DFT results

Formula, Space group, Case, Functional, Remark, Result, expt.
CdSc2SnO6, R3, -, HSE06, -, electron effective mass 0.40 m_e, -
C15 ZrCo2, Fd-3m, (001) plane strained biaxially by +0.5%, PBEsol, -, mean density of states in a window of roughly ±0.2 eV centred on EF 1.244 states/eV per atom; strain energy 0.684 meV per atom; half-trace of the in-plane stress tensor (compression negative) 1.581 GPa, -
C2H2N6O4, P21/c, at 6 GPa, PBEsol+D3(BJ), doubtful, electron effective mass 4.83 m_e, -
PbPtO3, Cmcm, -, MACE-MPA-0 (machine-learned potential), -, K0 83 GPa, -
HfNi4Cd, F-43m, -, PBEsol+DMFT, -, calculated band gap 0.00 eV, -
Hf2S3Se, Cm, -, vdW-DF-C09, doubtful: it relaxed to a cell whose proportions differ from the given one's by over 8%, volume 21.9 Å³ per atom, -
K2LiCrH6, P-3m1, -, CAM-B3LYP, -, calculated band gap 8.19 eV, -
Mg2Cd2SeTe3, Amm2, -, MACE-MPA-0 (machine-learned potential), -, E_form -0.74 eV per atom, -
XeF4 (xenon tetrafluoride), I4/m, at 4 gigapascals, HSE06+D3(BJ), -, calculated band gap 4.90 eV, -
Mo3Cr3Ge2, R32, -, PET-OMat-S (machine-learned potential), -, lowest q = 0 optical phonon frequency ν_opt (minus sign if imaginary) 139.0 1/cm, -
Ag3AsO4 (silver arsenate), P-43n, (001) plane strained biaxially by -3%, HSE06, doubtful, calculated band gap 1.18 eV, unstrained Ag3AsO4 (P-43n): band gap 1.6 eV (powder)
Zr3NbMg2C2, P3m1, -, HSE12, -, volume 18.1 Å³ per atom, -
Mg3Zn3S4Se2, P3m1, -, r2SCAN50, -, "calculated direct gap Eg,dir 5.715 eV", -
Re5Fe3, Cmmm, -, MACE-MPA-0 (machine-learned potential), -, Hill-averaged shear modulus GH 120.9 GPa; isotropic Young's modulus in the Voigt–Reuss–Hill (VRH) scheme 315.2 GPa; Poisson's ratio νH in the Hill approximation 0.303; longitudinal sound speed in the polycrystalline material 5.014 km/s; S-wave velocity of the polycrystalline material 2.663 km/s; elastic Debye temperature θD 373.2 K, -
Ir2Al3, P63/mmc, at 6 GPa, PET-OMAD-S (machine-learned potential), -, volume 15.8 Å³ per atom, -
Zr3GeO8, I-42m, +2.4% shear strain between [001] and [110], HSE06, -, "calculated direct gap Eg,dir 5.981 eV; strain energy 0.516 meV per atom; τ 0.642 GPa", -